NbTa2Si (Ama2, No. 40) | HSE12s | D(E) averaged from about 0.4 eV below to about 0.4 eV above EF 0.803 states/eV per atom | maximum zone-centre phonon frequency ω_max of the modelled cell 266.9 cm^-1
B3 ZnO, +2.4% uniaxial strain along [001] | DFT (r2SCAN) | volume per atom 11.8 A^3/atom; vs experiment: unstrained ZnO (P63mc): volume 11.90 Å³/atom (293 K, diffraction)
Pb2Ge7Si3 (P3m1) | DFT (PBEsol) | lowest optical-branch frequency at the BZ center (negative for an imaginary mode) 24.69 cm^-1
LiKTe (P63/mmc, No. 194) | DFT (PBEsol) (remark: without LO-TO splitting) | highest optical phonon frequency at Γ 340 cm^-1
Cd3ZnZr2Y2 (I4mm, No. 107) | PET-MAD-S 1.6 (machine-learned potential) | bulk modulus B0 72 GPa
Sn2InAgBa (Imm2, No. 44) | DFT (r2SCAN) | D(E) averaged from about 0.2 eV below to about 0.2 eV above EF 0.305 states/eV per atom | direction-averaged ωp 4.011 eV | ρ × λ (directional average) 23.49 10⁻¹⁶ Ω m²
AlGaZn (F-43m, No. 216) | SevenNet-0 (machine-learned potential) | formation enthalpy 0.02 eV atom⁻¹
BeZnGe2Sb4 (I-4) | DFT (r2SCAN) (remark: without LO-TO splitting) | highest optical phonon frequency at Γ 469 cm^-1
Ga2SbS4 (I4/m) | GAM | calculated energy gap 0.00 eV
SnTaZrSe6 (P3m1, No. 156) | r2SCAN+rVV10 | calculated energy gap 0.00 eV
WC-type TaN, -0.75% biaxial strain in the (10-10) plane | PET-MAD-S 1.6 (machine-learned potential) (remark: without LO-TO splitting) | highest optical phonon frequency at Γ 519 cm^-1
ScIn3O4Cl2Br2 (Fmm2) | DFT (LDA) | energy of mixing ΔE_mix (reference states: Sc2O2ClBr and In2O2ClBr, both in space group Pmm2) 23.74 meV per atom
VPd6In (P4/mmm) | SCAN | total magnetic moment per atom 0.15 μB/atom
Ga2In2P3As (R3m, No. 160) | DFT (r2SCAN) | density ρ 4.718 g/cm3 | average nearest-neighbor distance ⟨dNN⟩ 2.451 Å | lattice parameter a 4.053 Å | c lattice constant 39.85 Å | average distance from the As site to its 4 nearest neighbors 2.469 Å
AlIn3P4 (I-42m, No. 121), -1.6% biaxial strain in the (100) plane | hybrid DFT (HSE06) | calculated smallest valence-to-conduction band gap at the same k-point 2.029 eV; vs experiment: AlIn3P4 (alloy, P63mc): band gap 2.05 eV (nanostructure, 300 K, cathodoluminescence)
PdRb2TeSe (Imm2, No. 44) | DFT (PBEsol) | formation enthalpy -0.83 eV atom⁻¹